Simulation summary

With MACE-MPA-0 (machine-learned potential), we obtain for Ag2Ni3Sn2 [Cm] a ΔHf of 0.02 eV atom⁻¹.
With r²SCAN, we obtain for γ-aluminium hydride (remark: doubtful: it includes the strain energy of another functional's geometry) a ΔHf of -0.06 eV atom⁻¹. Experimentally, AlH3 (Pnnm) has a formation enthalpy of -7.1 kJ/mol (powder, DSC).
With PBE, we obtain for monoclinic ZrHf2CN2 [No. 5] a ΔHf of -1.50 eV atom⁻¹.
With SevenNet-0 (machine-learned potential), we obtain for cubic YNi2 [No. 227] a ΔHf of -0.44 eV atom⁻¹.
With MS2, we obtain for monoclinic Sc2Ti2O7 [No. 12] (remark: doubtful: it includes the strain energy of another functional's geometry) a ΔHf of -3.42 eV atom⁻¹.
With PBE+D3(BJ), we obtain for tetragonal lithium gallium oxide [No. 123] a ΔHf of -1.90 eV atom⁻¹.
Calculations on monoclinic In3P2As [No. 8] with PBEsol yield a ΔHf of -0.19 eV atom⁻¹.
With PBEsol, we obtain for rutile chromium(IV) oxide [No. 136] a ΔHf of -1.99 eV atom⁻¹. Experiment gives CrO2 (P42/mnm) a formation enthalpy of -139 kcal/mol, or -2.009 eV/atom (298 K).
With PBEsol, we obtain for Cd4ZnHgTe6 [Pm] a ΔHf of -0.32 eV atom⁻¹.
Calculations on monoclinic ordered Al0.5Ga1.5O3 [No. 8] with MACE-MPA-0 (machine-learned potential) yield a ΔHf of -2.30 eV atom⁻¹.
With PBEsol, we obtain for monoclinic ordered Hf0.5Zr0.5N [No. 12] a ΔHf of -1.98 eV atom⁻¹.
Calculations on orthorhombic CsYCdTe3 [No. 63] with PBE yield a ΔHf of -1.11 eV atom⁻¹.
Calculations on InGaScAlO6 [Cm] with PBE (remark: doubtful: it includes the strain energy of another functional's geometry) yield a ΔHf of -2.35 eV atom⁻¹.
Calculations on monoclinic W3ZrGeSi4 [No. 8] with PBEsol yield a ΔHf of -0.18 eV atom⁻¹.
With SCAN, we obtain for Mo4FeCoB4 [P4/m] (remark: doubtful: it includes the strain energy of another functional's geometry) a ΔHf of -0.39 eV atom⁻¹.
Calculations on trigonal HgZnSeTe [No. 156] with PET-OMAD-S (machine-learned potential) yield a ΔHf of -0.29 eV atom⁻¹.
Calculations on hexagonal Cs6ZnSe4 [No. 186] with PBEsol (remark: doubtful: it includes the strain energy of another functional's geometry) yield a ΔHf of -1.24 eV atom⁻¹.
Calculations on orthorhombic cesium lead tribromide with PBE (remark: doubtful: it includes the strain energy of another functional's geometry) yield a ΔHf of -1.40 eV atom⁻¹.
With LDA, we obtain for a sheet of RuPd4AlI2 [I4/mmm] (1 layer) (remark: doubtful: it includes the strain energy of another functional's geometry) a ΔHf of -0.37 eV atom⁻¹.
Calculations on trigonal ordered In0.5Ga0.5N [No. 156] with MACE-MPA-0 (machine-learned potential) yield a ΔHf of -0.19 eV atom⁻¹.
Calculations on a 2D sheet of ε-gallium(II) selenide (layer count 1) with PET-MAD-S 1.6+D3(BJ) (machine-learned potential) yield a ΔHf of -0.63 eV atom⁻¹.
With optB88-vdW, we obtain for Ti5C2N3 [C2/m] (remark: doubtful: it includes the strain energy of another functional's geometry) a ΔHf of -1.64 eV atom⁻¹.
Calculations on rhombohedral CsGeBr3 [R3m] with PBE yield a ΔHf of -1.23 eV atom⁻¹.
Calculations on cubic La3In [No. 225] with r2SCAN+rVV10 (remark: doubtful: it includes the strain energy of another functional's geometry) yield a ΔHf of -0.22 eV atom⁻¹.